Computed values

Task: estimate the r²SCAN result for InAuSb2 (P-4m2).
Answer: mass per unit volume 7.269 g cm⁻³, average distance from each atom to its closest neighbor 2.725 Å, lattice constant a 4.719 Å, lattice parameter c 11.40 Å and mean distance between the gold site and the 4 closest atoms 2.662 Å

Task: estimate the LDA result for 2H-WSe$_2$ (P6$_3$/mmc, hexagonal).
Answer: theoretical minimum direct energy gap 1.480 eV
In experiments on WSe2 (P63/mmc), the smallest direct gap is 1.62 eV (300 K, piezoreflectance).

Task: estimate the HSE06 result for TaAl (Cmmm).
Answer: density of states within about 0.2 eV of the Fermi energy 0.289 states/eV per atom and mean carrier speed at the Fermi energy 7.307 10⁵ m/s

Task: estimate the HSE06 result for ScAuO$_2$ (R$\bar{3}$m, rhombohedral) (remark: doubtful).
Answer: m$_h$* (harmonic average over directions) 0.392 m_0

Q: What does PBEsol give for Ta3W5 (Cmmm)?
A: The compression modulus is 279 GPa.

Task: estimate the TASK result for AlLiCs$_2$Cl$_6$ (Fm$\bar{3}$m, cubic) (+2.25% (111) biaxial strain).
Answer: theoretical minimum direct energy gap 6.424 eV

Q: What does PBEsol give for ScSr$_2$O$_3$H (I4mm, tetragonal)?
A: The compression modulus is 98 GPa.

Q: What does optB86b-vdW give for Si2CGe (Pmm2) (-1.5% uniaxial strain along [010]) (remark: doubtful)?
A: The E$_{strain}$ is 1.743 meV/atom.

Q: What does LDA give for RhRb$_2$CsF$_6$ (R$\bar{3}$, rhombohedral)?
A: The static k value is 5.5.

Task: estimate the r²SCAN result for Mg$_4$S$_3$Te (R3m, rhombohedral).
Answer: formation enthalpy -1.46 eV/atom

Task: estimate the SCAN+rVV10 result for calcite-type SrCO$_3$.
Answer: theoretical energy gap 5.24 eV

Task: estimate the r²SCAN result for 10H-ZnS (P6$_3$mc, hexagonal) ((11$\bar{2}$0)-plane biaxial strain: +1.5%, cell clamped out of plane).
Answer: static k value 8.9
Experiment gives unstrained ZnS (phase not stated) a static permittivity of 8.32 (298 K, component 11, clamped, at 10 kHz).

Task: estimate the PET-MAD-S 1.6 (machine-learned potential) result for WTi$_3$Zr$_2$C$_6$ (P4/mmm, tetragonal) (remark: without LO-TO splitting).
Answer: highest-frequency Γ mode without LO–TO splitting 679 cm^-1

Task: estimate the PBEsol+U result for V$_2$LuLaO$_8$ (I$\bar{4}$m2, tetragonal).
Answer: cell volume per atom 13.9 Å^3/atom

Q: What does LAK give for InCu$_4$Sr (F$\bar{4}$3m, cubic)?
A: The density of states within about 0.2 eV of the Fermi energy is 0.418 states/eV per atom.

Task: estimate the PBE0 result for ZnHgMg$_2$Te$_4$ (Pmm2, orthorhombic) (+0.8% (100) biaxial strain).
Answer: theoretical minimum direct energy gap 2.369 eV

Q: What does r²SCAN give for PbGe2Si5 (Cm)?
A: The mean distance between the germanium site and the 4 closest atoms is 2.458 Å.

Task: estimate the PBEsol result for Al$_2$Ga$_4$InP$_7$ (R3m, rhombohedral).
Answer: cell volume per atom 20.9 Å^3/atom

Q: What does PBEsol give for LaSrAsS (R3m, rhombohedral) (under +1.8% shear between [11$\bar{2}$0] and [0001])?
A: The lowest Γ-point phonon frequency excluding acoustic modes (imaginary reported as negative) is 95.81 cm^-1.

Task: estimate the HSE06 result for BiNiLa (P6$_3$/mmc, hexagonal).
Answer: theoretical energy gap 0.00 eV

Q: What does rigid-ion Morse (force field) give for BaLi$_2$SiO$_4$ (I$\bar{4}$2m, tetragonal)?
A: The elastic stiffness constant C$_{44}$ is 28.11 GPa, the Poisson's ratio (Hill) is 0.305, the aggregate compressional wave velocity V$_P$ is 5.654 km/s, the shear sound speed (polycrystalline) is 2.996 km/s and the Debye temperature from elastic wave velocities is 431.2 K.

Q: What does GW (G0W0 from PBE) give for B$_2$PSb (P$\bar{4}$m2, tetragonal) (under +1.12% shear between [110] and [001])?
A: The theoretical energy gap is 1.14 eV.

Task: estimate the r²SCAN result for BiInSe$_4$ (P2/c, monoclinic).
Answer: theoretical energy gap 0.00 eV

Q: What does LDA give for Zr$_3$C$_2$S (P6$_3$/mmc, hexagonal) (remark: doubtful: it includes the strain energy of another functional's geometry)?
A: The formation enthalpy is -1.36 eV/atom.